DFT results

ordered Ta0.125Nb0.875 (space group I4/mmm, tetragonal) | PET-MAD-S 1.6 (machine-learned potential) | average volume per atom 18 Å^3/atom
Rh3Cu2Ag2 (space group Cmcm) | PET-OMat-S (machine-learned potential) | average volume per atom 15 Å^3/atom
Mo-Co-Pt compound MoCo4Pt (space group F-43m, cubic), +3% biaxial strain in the (001) plane | MACE-MPA-0 (machine-learned potential) | average volume per atom 12 Å^3/atom
tungsten germanide (W2Ge) (space group P-31m, trigonal) | PET-OMAD-S (machine-learned potential) (remark: doubtful: it relaxed to a cell whose proportions differ from the given one's by over 8%) | average volume per atom 18 Å^3/atom
CuBaSO (space group Pmmm, orthorhombic) | DFT (r2SCAN) | average volume per atom 20 Å^3/atom
iron aluminum silicide (Fe3Al3Si) (space group R-3m, rhombohedral) | DFT (r2SCAN) | average volume per atom 12 Å^3/atom
niobium selenide (Nb2Se) (space group P4/nmm, tetragonal), +2% biaxial strain in the (001) plane | GFN1-xTB (tight binding) (remark: doubtful: it relaxed to a cell whose proportions differ from the given one's by over 8%) | average volume per atom 18 Å^3/atom; vs observed: unstrained Nb2Se (C2/m): volume 18.51 Å³/atom (diffraction)
V-Co-Fe compound VCoFe (space group P4/nmm, tetragonal) | DFT (PBEsol) | average volume per atom 11 Å^3/atom
lanthanum chromium carbide (LaCrC2) (space group Amm2, orthorhombic), spins 120° spiral | SOGGA | average volume per atom 14 Å^3/atom
zinc(II) sulfide (space group P63/mmc, hexagonal) | DFT (r2SCAN) | average volume per atom 16 Å^3/atom; vs observed: ZnS (P63mc): volume 19.81 Å³/atom (diffraction)
HfSSe (space group P63mc, hexagonal) | rev-vdW-DF2 | average volume per atom 23 Å^3/atom
Nb-Co compound Nb4Co3 (space group P6/mmm, hexagonal) | r2SCAN+rVV10 | average volume per atom 14 Å^3/atom
β-manganese dioxide | DFT (PBEsol) | average volume per atom 9 Å^3/atom; vs observed: volume 9.30 Å³/atom (diffraction)
delta-gallium(II) selenide (space group P63mc, hexagonal) | rVV10 | average volume per atom 26 Å^3/atom; vs observed: volume 24.41 Å³/atom (diffraction)
LiMgFeO3 (space group Imm2), +0.75% uniaxial strain along [001] | rigid-ion Morse (force field) | average volume per atom 9 Å^3/atom
C4H6N2O4 (space group P-1, triclinic) | rVV10 | average volume per atom 9 Å^3/atom; vs observed: volume 9.08 Å³/atom (150 K, diffraction)
Y-Ru-Ir compound YRuIr (space group Imma, orthorhombic), -1.2% biaxial strain in the (001) plane | DFT (r2SCAN) | average volume per atom 18 Å^3/atom
hexagonal InNi3, +1.5% biaxial strain in the (0001) plane | CHGNet 0.3.0 (machine-learned potential) | average volume per atom 13 Å^3/atom
silver calcium bromide (Ag2CaBr4) (space group C2/m, monoclinic) | DFT (r2SCAN) | average volume per atom 30 Å^3/atom
phi-In2Ag, +0.75% uniaxial strain along [001] | DFT (PBEsol) | average volume per atom 22 Å^3/atom; vs observed: unstrained In2Ag (I4/mcm): volume 22.17 Å³/atom (diffraction)
SnMgAg2Se2Te2 (space group C2, monoclinic) | hybrid DFT (HSE06) | average volume per atom 31 Å^3/atom
copper silver aluminum telluride (CuAgAl2Te4) (space group Ama2, orthorhombic) | DFT (PBEsol) | average volume per atom 29 Å^3/atom
B1 tantalum monocarbide | BLYP | average volume per atom 12 Å^3/atom; vs observed: volume 11.04 Å³/atom (diffraction)
La-Pt-Cu-Al compound La2PtCuAl4 (space group Amm2, orthorhombic) | hybrid DFT (HSE06) | average volume per atom 21 Å^3/atom
V4CrCo3 (space group P4/mmm), -2% biaxial strain in the (001) plane | SevenNet-l3i5 (machine-learned potential) | average volume per atom 12 Å^3/atom
VAu3S3Te (space group R3m, rhombohedral) | DFT (LDA) | average volume per atom 24 Å^3/atom
Mo2W2PdPt7 (space group Pmm2), -0.75% biaxial strain in the (001) plane | PET-OMat-S (machine-learned potential) | average volume per atom 15 Å^3/atom
Co-Ga-In compound Co3Ga2In2 (space group R-3m, rhombohedral), +0.75% biaxial strain in the (10-10) plane | DFT (r2SCAN) | average volume per atom 15 Å^3/atom
Co-Ag-Cu compound CoAg3Cu4 (space group P2/m, monoclinic) | DFT (r2SCAN) | average volume per atom 14 Å^3/atom
rhombohedral perovskite CuLaO3 | MACE-MPA-0 (machine-learned potential) | average volume per atom 12 Å^3/atom; vs observed: volume 11.54 Å³/atom (diffraction)
PtPdV6Si4 (space group Pm) | PET-OMat-S (machine-learned potential) | average volume per atom 14 Å^3/atom
Hf2S3 (space group C2/m) | DFT (PBEsol) (remark: doubtful: two programs disagree under PBEsol) | average volume per atom 19 Å^3/atom